BEEF-vdW run on Mn3FeCoPd2Ni (C2/m) finished: N(E) within ~0.4 eV of EF = 0.764 states/eV per atom, near-EF spin polarization = -54.35 %, max. atomic spin moment ms = 3.657 Bohr magnetons
PET-OMAD-S (machine-learned potential) run on tetragonal Ru₄Ir₅ (I4/mmm, no. 139), (110) surface, film 11.4 angstroms in thickness finished: surface formation energy = 3.36 J m-2
HSE12 run on orthorhombic GaAl₂P₂Sb (Imm2, no. 44) finished: calculated maximum gap around the Fermi energy = 1.684 eV, calculated HOMO-LUMO gap = 1.684 eV
r²SCAN run on cubic FeSi₂ (Fm3̄m, no. 225) finished: average volume per atom = 12.7 Å3/atom; vs lab value: FeSi2 (P4/mmm): volume = 12.88 Å³/atom (diffraction)
HSE run on tetragonal TaCoNi₂ (I4̄m2, no. 119), (100) surface, film 3.6 angstroms in thickness (remark: doubtful: it includes the strain energy of another functional's geometry) finished: surface formation energy = 2.93 J m-2
r²SCAN run on rhombohedral Nb₄W₂RuCu (R3̄m, no. 166), V_W⁰, supercell size: 32 atoms finished: average outward displacement of the defect's nearest neighbors = -0.088 Å, largest displacement magnitude among host-lattice atoms = 0.104 Å
r²SCAN run on orthorhombic CaAu₂ (Imma, no. 74) finished: unit-cell edge length a = 4.622 Å, lattice parameter b = 7.076 Å, cell parameter along the c axis = 8.203 Å; vs lab value: a = 4.6, b = 7.085, c = 8.055 Å (diffraction, on the paper's own axes)
GGA-PBEsol run on GaVO4 (C2/m) finished: enthalpy of formation = -2.16 eV atom⁻¹
BEEF-vdW run on monoclinic Rb₄Hg₂O (C2/m, no. 12), (010) surface, film 10.6 angstroms in thickness finished: vacuum work function = 2.35 eV
GGA-PBEsol run on monoclinic RbBe₂F₅ (C2, no. 5) finished: enthalpy of formation = -3.19 eV atom⁻¹
r²SCAN+SOC run on hexagonal Ti₄InSiC₂ (P6̄m2, no. 187), (112̄0) surface, film 6.1 angstroms in thickness finished: N(E) within ~0.2 eV of EF = 0.620 states/eV per atom
GGA-PBEsol run on Au4Sn2Bi3 (C2/m), (010) surface, 4.2 Å film finished: surface formation energy = 0.47 J m-2
r²SCAN run on CdHgS2, (100) film, about 10 Å thick ({110} on the underlying cubic axes), with Se for the outermost S finished: E_vac − E_VBM = 5.66 eV
PET-OMAD-S (machine-learned potential) run on Ga7P2As2Sb3 (Cm), Se substituting for Sb (site 1 of 3), 1 in 9 finished: energy of substitution = -0.75 eV
r²SCAN run on tetragonal Zr₈Bi (I4/mmm, no. 139), (001) surface, film 6.3 angstroms in thickness finished: average nearest-neighbor distance = 3.079 Å, height difference between the highest and lowest nuclei in the film = 4.562 Å, separation of the closest pair of atoms = 3.042 Å
r²SCAN run on Pb5Sn3SeTe7 (R3m), Sb substituting for Te (site 5 of 7), 4.76% Sb finished: unit-cell edge length a = 4.527 Å, cell parameter along the c axis = 89.65 Å, average distance from the dopant site to its 6 nearest neighbors = 3.139 Å, ΔV/V (per-atom volumes) = -0.274 %
HSE run on Ca2RhAgN (P4/mmm), Cd substituting for Ca, 1 in 12 finished: energy of substitution = 1.90 eV
r²SCAN run on PdNi2Sn4 (C2/m), (001) surface, 10.1 Å film finished: surface formation energy = 1.03 J m-2
r²SCAN+SOC run on hexagonal La₃CSb (P6₃/mmc, no. 194), (101̄0) surface, film 12.1 angstroms in thickness finished: N(E) within ~0.2 eV of EF = 1.080 states/eV per atom
r²SCAN+D3(BJ) run on trigonal TiPtTe₄ (P3̄m1, no. 164), V_Te⁰ (next to 3 Pt), supercell size: 24 atoms finished: N(E) within ~0.4 eV of EF = 0.518 states/eV per atom
HSE run on trigonal SrMgPt₂Si₂ (P3̄m1, no. 164) finished: N(E) within ~0.4 eV of EF = 0.304 states/eV per atom
r²SCAN run on tetragonal MgGeAs₂ (I4̄2d, no. 122), Co_Ge, on 1 of 10 sublattice sites finished: energy of substitution = 1.70 eV
r²SCAN run on Cr7Se8 (C2/m), Br substituting for Se (site 1 of 3), 1 in 16 (remark: doubtful: it includes the strain energy of another functional's geometry) finished: energy of substitution = 0.80 eV
MACE-MPA-0+D3(BJ) (machine-learned potential) run on monoclinic ordered BeGeP₀.₅Sb₀.₅As (C2, no. 5) finished: GH = 37.86 GPa, VRH Young's modulus = 97.99 GPa, max. Γ phonon freq. (computed cell) = 568.8 cm⁻¹, mixing enthalpy with respect to C2 Be₂Ge₂PAs₃ and C2 Be₂Ge₂PSb₃ = 4.159 meV per atom, νH = 0.294, longitudinal sound velocity vl (polycrystalline) = 5.178 km s⁻¹
WC run on MnSi₂, (001) thin film, ~15 Å thick, outermost Si replaced by Au finished: N(E) within ~0.2 eV of EF = 0.475 states/eV per atom, near-EF spin polarization = 6.60 %, max. atomic spin moment ms = 2.208 Bohr magnetons
MS2 run on monoclinic LaYTa₂O₈ (C2, no. 5) (remark: doubtful: it includes the strain energy of another functional's geometry) finished: enthalpy of formation = -3.40 eV atom⁻¹
HSE run on trigonal Mg₃La₃PdAu₂ (P31m, no. 157), Y_La, on 1 of 9 sublattice sites finished: energy of substitution = -0.06 eV
DFT-LDA run on Fr3HCl2 (P-3m1), Rb substituting for Fr (next to 3 Cl and 3 H), 1 in 12 (remark: doubtful: it includes the strain energy of another functional's geometry) finished: energy of substitution = -0.06 eV
GGA-PBEsol run on Rh5AuIn4 (P4/mmm), neutral Rh-on-Au antisite, 40-atom cell, from the pure elements finished: energy of formation = 0.83 eV
revPBE0 run on 3R-CuInO₂ finished: calculated maximum gap around the Fermi energy = 2.461 eV, calculated HOMO-LUMO gap = 2.461 eV
LAK run on AgGaAl5 (P4/mmm) finished: N(E) within ~0.4 eV of EF = 0.353 states/eV per atom
PET-OMat-S (machine-learned potential) run on Ti12Cu3Ni (I4/mmm) finished: GH = 49.05 GPa, VRH Young's modulus = 129.0 GPa, max. Γ phonon freq. (computed cell) = 280.7 cm⁻¹, mixing enthalpy with respect to P4/mmm Ti₃Cu and P4/mmm Ti₃Ni = 8.448 meV per atom, νH = 0.315, longitudinal sound velocity vl (polycrystalline) = 5.774 km s⁻¹